Computed values

WC run on orthorhombic CaN2Ti [Pmmn] finished: calculated electronic band gap = 0.62 eV
LAK run on Li4NI [P4/nmm] (remark: doubtful: it includes the strain energy of another functional's geometry) finished: ΔHf = -0.53 eV per atom
DFT-PBEsol run on monoclinic AuBS2 [P21] finished: aggregate shear-wave velocity VS = 2.365 km s⁻¹, ΘD (elastic) = 302.2 K
DFT-PBEsol run on rutile tungsten(IV) oxide, +1% equibiaxial strain in (100) finished: average volume per atom = 11.0 Å3/atom; vs expt.: unstrained WO2 (P21/c): volume = 11.09 Å³/atom (diffraction)
MACE-MPA-0+D3(BJ) (machine-learned potential) run on rhombohedral Be3Te5Zn2 [R3m] finished: ΔHf = -0.30 eV per atom
DFT-PBEsol run on tetragonal Ca2CrMgO6 [I4/m] finished: calculated electronic band gap = 0.60 eV
OFR2 run on orthorhombic Ge2NbSi4Ta2 [C222] finished: N(E) within ~0.2 eV of EF = 0.361 states/eV per atom
PBEsol+D4 run on rhombohedral ordered Mg0.2Zn0.8Se [R3m] finished: calculated electronic band gap = 1.42 eV
WC run on tetragonal NbRu6Si4W [I4/mmm], [001] axis strained uniaxially by +1% finished: average volume per atom = 13.4 Å3/atom
rMS-RPBEl run on cubic Mo3Nb [Fm-3m] finished: ΔHf = -0.09 eV per atom
HSE12s run on tetragonal Ge2V2Y [I4/mmm] finished: calculated electronic band gap = 0.00 eV
SevenNet-0 (machine-learned potential) run on tetragonal NbRe4 [I4/mmm] (remark: without LO-TO splitting) finished: maximum zone-center phonon frequency (no LO-TO splitting) = 169 cm-1